Computed values

Crystal; Case; Functional; Mean atomic volume [Å³ per atom]; observed
vaesite (nickel disulfide); ε_biax = +2% in the (001) plane; LDA; 13.9; unstrained NiS2 (Pa-3): volume 15.32 Å³/atom (295 K, diffraction)